Calculated properties

crystal & space group & theory & V/N [Å³ per atom] & measured \\
\hline
CrSeCl & F$\bar{4}$3m, #216 & r2SCAN+rVV10 & 21.6 & - \\
RaGaH$_3$ & R3m, #160 & r²SCAN & 16.6 & - \\
KMg(CO$_3$)F & P$\bar{6}$, #174 & r²SCAN & 12.9 & - \\
Cd3UO6 & P21/c & r²SCAN & 13.6 & - \\
Rb2LiAlCl6 & Fm-3m & r2SCAN+rVV10 & 23.4 & - \\
NaSnSbS$_3$ & P3m1, #156 & PBE & 24.2 & - \\
KLiHfTe$_3$ & Pnma, #62 & r²SCAN & 31.7 & - \\
dolomite-type SrSn(BO$_3$)$_2$ & - & HSE06 & 11.9 & volume = 11.82 Å³/atom (diffraction) \\
antiperovskite Sc$_3$SnC & - & r²SCAN & 18.6 & - \\
SrNiN & P4/mmm & r²SCAN & 17.1 & - \\
CaMgGa6B2 & P3m1 & r²SCAN & 16.6 & - \\
Na6H2TeS & P4/mmm & r2SCAN+rVV10 & 18.7 & - \\
ordered Ge$_{0.5}$Si$_{0.5}$O$_2$ & I$\bar{4}$, #82 & HSE06 & 15.8 & - \\
CaIn2Te3I2 & P3m1 & r2SCAN+rVV10 & 36.7 & - \\
TlMgTa$_2$O$_6$ & R3, #146 & r²SCAN & 12.4 & - \\
PdAuAl & P4/mmm, #123 & r²SCAN & 15.4 & - \\
PdAu$_2$Al$_6$ & Immm, #71 & r²SCAN & 17.8 & - \\
PdGeSe & Pmn2$_1$, #31 & r2SCAN+rVV10 & 19.1 & - \\
wurtzite BSb & - & HSE06 & 17.8 & - \\
V6OsSi & Pm-3 & r²SCAN & 13.1 & - \\
antiperovskite Sr3PbO & Pm-3m & r2SCAN+rVV10 & 27.2 & volume = 27.32 Å³/atom (diffraction) \\
dolomite-type MgCd(CO$_3$)$_2$ & - & r²SCAN & 10.3 & volume = 10.30 Å³/atom (diffraction) \\
ordered Mg$_{0.25}$Hg$_{0.75}$ & Imm2, #44 & r²SCAN & 23.6 & - \\
HfBCl & Cmcm, #63 & r2SCAN+rVV10 & 16.4 & - \\